When NbReB (Fmmm) is calculated with SevenNet-l3i5 (machine-learned potential), the atomic volume is 12.7 Å3/atom. We ran rSCAN on rhombohedral perovskite BiAlO3 (remark: doubtful: it includes the strain energy of another functional's geometry) and found that its formation energy per atom is -2.36 eV/atom. We ran rev-vdW-DF2 on TaZrSe3Te (P3m1, no. 156) and found that its DOS near EF (about ±0.2 eV) is 0.617 states/eV per atom. We ran RPBE on HfZrTi2Ir4Si4 (Pm, no. 6) ([100]–[010] shear strain: +1.5%) and found that its computed energy gap is 0.00 eV. We ran DFT (PBEsol) on Rb4ZrSe4 (P-43m, no. 215) (biaxial ε∥ = +1%, (110) plane) (remark: doubtful) and found that its harmonic average of the effective mass of holes over crystal directions is 5.046 m_0. When La3Co2Ga5Sn4 (Immm) is calculated with DFT (PBE), the atomic volume is 22.0 Å3/atom. We ran DFT (PBEsol) on half-Heusler IrMnSb (F-43m, no. 216) (uniaxial [001] strain of -2.4%) and found that its net spin moment is 1.00 μ_B/atom. In the lab, unstrained IrMnSb (C1_b half-Heusler, F-43m) shows a saturation moment per atom of 1.27 μB. We ran HSE06@PBE on SiC (silicon carbide) (P63mc, no. 186) ((0001) plane strained biaxially by +1%, remaining dimensions unchanged) and found that its computed min. direct gap is 4.125 eV. In the lab, unstrained SiC (cubic, F-43m) shows a smallest direct gap of 6.0 eV (300 K). When AgPt2BiO4 (I4/mmm, no. 139) is calculated with DFT (PBE) (remark: doubtful: it includes the strain energy of another functional's geometry), the formation energy per atom is -0.28 eV/atom. When MgZn2S3 (Pmn21) is calculated with DFT (PBEsol), the formation energy per atom is -1.00 eV/atom. We ran DFT (PBEsol) on InGa2P2As (P3m1, no. 156) (under 6 GPa) and found that its min. optical phonon freq. at Γ (imag. as negative) is 36.61 cm⁻¹. When Y3InN4 (R-3m, no. 166) is calculated with r2SCAN meta-GGA, the atomic volume is 14.1 Å3/atom. When Al3GaS6 (R3, no. 146) is calculated with DFT (PBE), the unit-cell parameter a is 6.110 Å, the c-axis lattice parameter is 16.55 Å, the mass per unit volume is 3.194 g/cm3, the nearest-neighbor distance averaged over all atoms is 2.396 Å, the shortest S nearest-neighbour distance is 2.388 Å and the maximum first-shell S–neighbour separation r_max is 2.578 Å. We ran r2SCAN meta-GGA on an isolated sheet of MoO2 (molybdenum dioxide) (in-plane strain: +2%, biaxial) and found that its E(ε) − E(0) is 18.03 meV/atom and its mean in-plane 2D stress (positive = tensile) is 6.254 N/m. When Ca2ScNbO6 (P4/mmm, no. 123) is calculated with DFT (PBEsol), the computed min. direct gap is 1.415 eV. When Pb2TiSnO6 (Pmm2, no. 25) is calculated with r2SCAN meta-GGA (remark: doubtful: it includes the strain energy of another functional's geometry), the formation energy per atom is -2.08 eV/atom. When GaAs (P63/mmc) (on the lattice of AlAs) is calculated with r2SCAN meta-GGA (remark: without LO-TO splitting), the maximum zone-center phonon frequency (no LO-TO splitting) is 221 cm⁻¹. Experiment gives unstrained GaAs (F-43m) a highest zone-centre phonon of 267.5 cm⁻¹ (zone-centre TO phonon). When YScN2 (P4/mmm, no. 123) is calculated with DFT (PBEsol), the modulus of rigidity (Hill average) is 141.2 GPa, the polycrystalline Young's modulus (Hill) is 338.1 GPa, the second-order elastic constant C11 is 372.5 GPa, the second-order elastic constant C12 is 93.74 GPa, the second-order elastic constant C13 is 90.93 GPa and the second-order elastic constant C33 is 380.7 GPa. When FePtLiNi (Pmmm, no. 47) is calculated with DFT (PBE), the formation energy per atom is -0.20 eV/atom. When B1 hafnium carbide is calculated with DFT (PBEsol), the atomic volume is 12.3 Å3/atom. When B3Al2Sb5 (C2, no. 5) is calculated with DFT (PBE), the electron effective mass m* is 0.31 m_0. When Au2WS4 (P-42m, no. 111) (uniaxial [110] strain of +3%) is calculated with PBE+D3(BJ), the min. optical phonon freq. at Γ (imag. as negative) is 35.57 cm⁻¹. We ran PBE+D4 on CdHgZn3Te5 (Cm) (+3% uniaxial strain along [001], other dimensions held) and found that its electron effective mass m* is 0.04 m_0. When MnCoPt4Al2 (R-3m, no. 166) is calculated with DFT (PBE), the DOS near EF (about ±0.2 eV) is 0.793 states/eV per atom, the spin polarisation of the electronic states near the Fermi level is -47.34 % and the maximum local spin moment is 3.635 μB.